Calculated properties

Calculations on CdGa5Ba5 in P-6m2, hexagonal with DFT-r2SCAN yield a crystallographic density Dx of 5.446 g/cm3, a nearest-neighbor distance averaged over all atoms of 3.122 angstrom, a unit-cell edge length a of 6.002 angstrom, a lattice constant c of 11.21 angstrom and an avg. NN distance at the Cd site (5 neighbors) of 3.596 angstrom.
Calculations on AlAg2SrSe4 in I222, orthorhombic with DFT (LDA) (remark: doubtful: it includes the strain energy of another functional's geometry) yield an E_f of -0.84 eV per atom.
Calculations on Pt2Co3 in P-3m1 with DFT (LDA) yield a DOS near EF (about ±0.2 eV) of 1.618 states/eV per atom, a spin polarisation in the vicinity of the Fermi level of -69.06 % and a largest atomic spin magnetic moment of 1.852 μB.
With PET-MAD-S 1.6 (machine-learned potential), we obtain for PbFCl-type lanthanum sulfofluoride (+1% biaxial strain parallel to (001)) a volume per atom of 19.3 A^3/atom. As measured, unstrained LaSF (P4/nmm) has a volume of 19.09 Å³/atom (diffraction).
Calculations on AlRu7 in P-6m2, hexagonal with DFT (LDA) yield a DOS near EF (about ±0.2 eV) of 0.789 states/eV per atom.
With optB88-vdW, we obtain for V7Co in Pm-3 (on the lattice of Ta7Co) a DOS near EF (about ±0.2 eV) of 1.800 states/eV per atom.
Calculations on CsHS in P21/m (on the lattice of CsHSe) with PBEsol+D4 yield a conduction-band effective mass of 0.37 m_e.
With DFT-r2SCAN, we obtain for InPt2Y2 in Immm, orthorhombic (using the Y2Ni2In cell parameters) a nearest-neighbor distance averaged over all atoms of 2.715 angstrom and an average distance from the Pt site to its first coordination shell of 2.577 angstrom.